As measured, TiO2 (anatase, I41/amd) has a smallest direct gap of 3.98 eV (experiment quoted from earlier work).
Task: estimate the DD-RSH-CAM result for baddeleyite-type titanium(IV) oxide.
Answer: calculated direct band gap 4.854 eV

Q: What does DD-r²SCANH give for KIrTe2 in R-3m?
A: The calculated E_gap is 1.54 eV.

Task: estimate the DFT (PBEsol) result for Sr3CuPtO6 in No. 15.
Answer: magnetic moment 0.09 μB/atom

Task: estimate the MVS result for Mg2RhAl3 in R-3m.
Answer: calculated E_gap 0.00 eV